First-principles data

monoclinic ordered Hf0.5Zr0.5MoO4 in P2/m, #10 by DFT-PBE → mean atomic volume 10.6 Å3/atom
monoclinic BiSbTe3 in Cc, #9 by SevenNet-l3i5 (machine-learned potential) → mean atomic volume 35.6 Å3/atom
monoclinic MoZrHf2N4 in P2/m, #10 by PET-OMat-S (machine-learned potential) → mean atomic volume 11.4 Å3/atom
α-Hf by DFT-r2SCAN → mean atomic volume 22.4 Å3/atom [measured: volume 22.38 Å³/atom (diffraction)]
FeCoPtNi in Pmmm by DFT-PBEsol → mean atomic volume 12.0 Å3/atom
forsterite (Mg2SiO4) in Pnma, #62, under an applied pressure of 2.5 GPa by DFT-r2SCAN → mean atomic volume 10.1 Å3/atom [measured: Mg2SiO4 (Pnma) at ambient pressure: volume 10.37 Å³/atom (295 K, diffraction)]
ScInN2 in P4/mmm by DFT-PBEsol → mean atomic volume 11.9 Å3/atom
hexagonal Cr6Sr2BaO12 in P-6, #174 by PBE+U → mean atomic volume 11.8 Å3/atom